First-principles data

Formula	Space group	Case	Theory	Result	measured
MgAl₂Se₄	I-4	-	PET-OMAD-S (machine-learned potential)	bulk modulus B_0 35 GPa	-
CaCdO₂	P4/mmm	periodic 1/1 multilayer	PBEsol	volume 13.2 Å3/atom	-
CaHfSb2	R-3m	-	PBEsol	volume 26.9 Å3/atom	-
YInAl2	P4/mmm	-	PBEsol	bulk modulus B_0 74 GPa	-
C15 TaV₂	Fd-3m	-	vdW-DF2	Hill-averaged Poisson ratio 0.391; polycrystalline P-wave velocity 4.924 km s⁻¹; speed of sound (shear waves, polycrystal) 2.086 km s⁻¹; Debye characteristic temperature from elastic data 279.4 K	Poisson's ratio 0.375 (300 K, resonant ultrasound spectroscopy), Debye temperature 295 K (polycrystal, from elastic constants, resonant ultrasound spectroscopy)
Ni₃GeTe₂	-	two-dimensional crystal	LDA	density of states within about 0.2 eV of the Fermi energy 0.577 states/eV per atom	-
AgCuCdSnSe₄	I-4	-	SG4	reflectance at 589 nm 22.18 %; n at 589 nm 2.605; extinction coefficient κ (λ = 589 nm) 0.628; n at 193 nm 1.800; extinction coefficient κ (λ = 193 nm) 1.948	-
KNaCu₂TeSe	P3m1	periodic 1/1 multilayer	PET-OMAD-S (machine-learned potential)	bulk modulus B_0 36 GPa	-
TiNbCo₄	F-43m	periodic 1/1 multilayer	WC	density of states within about 0.4 eV of the Fermi energy 1.560 states/eV per atom; degree of spin polarisation around E_F -10.75 %; largest atomic spin magnetic moment 0.403 Bohr magnetons	-
MgAuB₄	P6/mmm	periodic 1/1 multilayer	WC	density of states within about 0.4 eV of the Fermi energy 0.281 states/eV per atom	-
TaMoRh₂	P4/mmm	periodic 4/4 multilayer	PBEsol	formation energy -0.32 eV per atom	-
K₆OS₂	P-3m1	-	r2SCAN	formation energy -1.21 eV per atom	-